Simulation summary

PET-MAD-S 1.6 (machine-learned potential) run on ScPt2Zn3 (P6/mmm, No. 191), +1% biaxial strain in the (0001) plane finished: strain-induced change in total energy = 1.934 meV atom⁻¹, mean in-plane normal stress in the tension-positive convention = 1.894 GPa
PBEsol+SOC run on FeCu2Zn4 (I4/mmm, No. 139) finished: net spin moment = 0.30 μ_B/atom
PET-MAD-S 1.6 (machine-learned potential) run on Rb3YI6 (R-3, No. 148) finished: C44 = 4.78 GPa, Poisson's ratio (Hill) = 0.305, longitudinal sound velocity v_l (polycrystalline) = 2.076 km s⁻¹, polycrystalline transverse sound velocity = 1.100 km s⁻¹, Debye temperature from elastic constants = 98.49 K
GAM run on Cs2Zn2AsSb (P-6m2) finished: C44 = 9.33 GPa, Poisson's ratio (Hill) = 0.231, longitudinal sound velocity v_l (polycrystalline) = 2.952 km s⁻¹, polycrystalline transverse sound velocity = 1.746 km s⁻¹, Debye temperature from elastic constants = 171.9 K
HSE06 run on scandium niobate (ScNbO4) (C2/m, No. 12), +2.4% biaxial strain in the (001) plane finished: theoretical band gap E_g = 4.78 eV [expt.: unstrained ScNbO4 (monoclinic wolframite-type, P2/c): band gap = 4.8 eV (powder, UV-vis diffuse reflectance)]
MACE-MPA-0+D3(BJ) (machine-learned potential) run on Sb4Se3 (R-3m), +2% uniaxial strain along [1-100] (remark: without LO-TO splitting) finished: highest-frequency Γ mode without LO–TO splitting = 175 1/cm
r2SCAN run on CdCN2 (R-3m), +0.5% biaxial strain in the (0001) plane finished: atomic volume = 13.3 A^3/atom [expt.: unstrained CdCN2 (R-3m): volume = 13.10 Å³/atom (diffraction)]
PBEsol run on Al2B3N5 (R3m, No. 160), -0.75% biaxial strain in the (0001) plane finished: strain-induced change in total energy = 1.790 meV atom⁻¹, mean in-plane normal stress in the tension-positive convention = -5.062 GPa
PBEsol run on Al3P2As (Imm2, No. 44), +1% biaxial strain in the (100) plane finished: length of lattice vector a = 3.891 Å, b-axis lattice constant = 11.86 Å, lattice parameter c = 5.590 Å, ρ = 2.803 g/cm^3, average nearest-neighbor distance = 2.394 Å, min. P–1NN distance = 2.383 Å
HSEsol run on CdLa2 (Cmcm) finished: theoretical band gap E_g = 0.00 eV
SCAN run on FeSc3N (Pm-3m, No. 221) (remark: doubtful) finished: net spin moment = 0.17 μ_B/atom
PBEsol run on BaHBrCl (Pm, No. 6), +1% biaxial strain in the (001) plane, other dimensions held finished: lowest zone-center optical phonon frequency (negative if imaginary) = 43.98 1/cm, ⟨ε_∞⟩ = 3.283, orientationally averaged refractive index in the long-wavelength limit = 1.812
r2SCAN run on Ti3SeS (Cmcm, No. 63) finished: ρ = 4.584 g/cm^3, average nearest-neighbor distance = 2.500 Å, length of lattice vector a = 4.692 Å, b-axis lattice constant = 16.75 Å, lattice parameter c = 4.696 Å, mean first-shell distance at the Ti site = 2.685 Å
SG4 run on MgSc2Sn (P4/mmm, No. 123) finished: Debye temperature from elastic constants = 360.3 K
r2SCAN run on In2Ga3P4Sb (R3m, No. 160), +1.6% biaxial strain in the (0001) plane, other dimensions held finished: average nearest-neighbor distance = 2.464 Å, min. In–1NN distance = 2.552 Å, longest In bond length in the first coordination shell = 2.576 Å
PET-OMat-S (machine-learned potential) run on Y4Zr2CN5 (C2/m, No. 12) finished: formation energy = -1.56 eV/atom
PBEsol run on Cu2SiS3 (Cmc21, No. 36), -2% biaxial strain in the (001) plane finished: atomic volume = 16.6 A^3/atom
r2SCAN run on FeP (I41md) finished: DOS within ~0.2 eV of E_F = 0.345 states/eV per atom, average Fermi velocity = 4.639 10⁵ m/s, near-E_F spin polarization = -1.60 %, maximum local spin moment = 1.547 μ_B [expt.: FeP (MnP-type orthorhombic, helimagnetic, Pnma): ordered moment = 0.37 μB (for Fe, neutron diffraction)]
PET-MAD-S 1.6 (machine-learned potential) run on GeSi2 (I-4m2, No. 119), -1% biaxial strain in the (001) plane finished: atomic volume = 20.7 A^3/atom
PBEsol run on AgCu5 (P-62m, No. 189), on the lattice of AgZn5 (remark: doubtful: a control may not isolate what it is meant to, or may not be quite as described) finished: room-temperature resistivity = 6.4 uOhm cm
LDA run on Cs2PdH6 (Fm-3m, No. 225) finished: lowest zone-center optical phonon frequency (negative if imaginary) = 61.36 1/cm, ⟨ε_∞⟩ = 3.069, orientationally averaged refractive index in the long-wavelength limit = 1.752, linear birefringence (e-ray index minus o-ray index) = 0.000
PBEsol run on Zr4CdGa (I422, No. 97), -2% uniaxial strain along [110] finished: lowest zone-center optical phonon frequency (negative if imaginary) = 81.34 1/cm
MACE-MPA-0 (machine-learned potential) run on Ca2ZnAl3 (R-3m, No. 166) finished: incompressibility = 55 GPa
MACE-MPA-0+D3(BJ) (machine-learned potential) run on Ge3Ga3Sb3SeS2 (P31m, No. 157), +1% uniaxial strain along [11-20] finished: atomic volume = 26.5 A^3/atom